In experiments on Ba3Fe3NbO14Si2 (P321), the ordered moment is 4.04 μB (for Fe, at 1.5 K, by neutron diffraction, on a powder). According to MVS, langasite Ba3Fe3NbO14Si2 (remark: not the ground state) has a highest spin magnetic moment among all atomic sites of 4.082 Bohr magnetons. According to rVV10, a sheet of CrPO5 (P4/n) (2 layers) has a highest spin magnetic moment among all atomic sites of 0.789 Bohr magnetons. According to DFT (PBEsol), a (001)-oriented surface of monoclinic nickel metasilicate (C2/c) (4.9 Å slab) has a highest spin magnetic moment among all atomic sites of 1.651 Bohr magnetons. According to DFT-LDA, the neutral zinc vacancy (V_Zn) (site 1 of 4) in triclinic Hg2S3Se3Zn4 (P1) (24-atom supercell) has a highest spin magnetic moment among all atomic sites of 0.000 Bohr magnetons. At the rVV10 level, a sheet of monoclinic F6MgMo (C2/m) (1L nanosheet) shows a highest spin magnetic moment among all atomic sites of 1.690 Bohr magnetons. At the rVV10 level, selenium-site phosphorus (P_Se) (site 3 of 3) in trigonal Se6Sn2Zr (P-3m1) (1-in-24 replacement) shows a highest spin magnetic moment among all atomic sites of 0.172 Bohr magnetons. According to DFT (PBEsol), a (110)-oriented surface of monoclinic Cr2Mg2O7 (C2/m) (4.9 Å slab) has a highest spin magnetic moment among all atomic sites of 0.749 Bohr magnetons. According to AM05, a (100)-oriented surface of orthorhombic CrF8Mn2Sr (Cmmm) (10.5 Å slab) (remark: not the ground state) has a highest spin magnetic moment among all atomic sites of 4.689 Bohr magnetons. According to SCAN+rVV10, rhombohedral B2MnO6Ti (R-3) has a highest spin magnetic moment among all atomic sites of 4.527 Bohr magnetons. At the r2SCAN meta-GGA level, K2MnSe2 (Ibam) (remark: not the ground state) shows a highest spin magnetic moment among all atomic sites of 4.428 Bohr magnetons. According to LDA+U, a sheet of tetragonal INpO (P4/nmm) (thickness of 3 layers) has a highest spin magnetic moment among all atomic sites of 4.022 Bohr magnetons. According to LDA+U, cubic CaF6NiRb2 (Fm-3m) has a highest spin magnetic moment among all atomic sites of 1.847 Bohr magnetons. According to r2SCAN meta-GGA, orthorhombic BiIrO8Sc2 (Cmmm) (remark: not the ground state) has a highest spin magnetic moment among all atomic sites of 0.944 Bohr magnetons. According to r2SCAN meta-GGA, rhombohedral Mn3O7Zn (R-3) (remark: not the ground state) has a highest spin magnetic moment among all atomic sites of 2.637 Bohr magnetons. According to HSE06 hybrid DFT, scandium-site tungsten (W_Sc) in thortveitite-type scandium digermanate (1-in-8 replacement) (remark: doubtful: two programs disagree under PBEsol) has a highest spin magnetic moment among all atomic sites of 1.718 Bohr magnetons. According to r2SCAN meta-GGA, Li substituting for Ni in NiWO4 (P2/c) (1 in 4) (remark: not the ground state) has a highest spin magnetic moment among all atomic sites of 1.508 Bohr magnetons.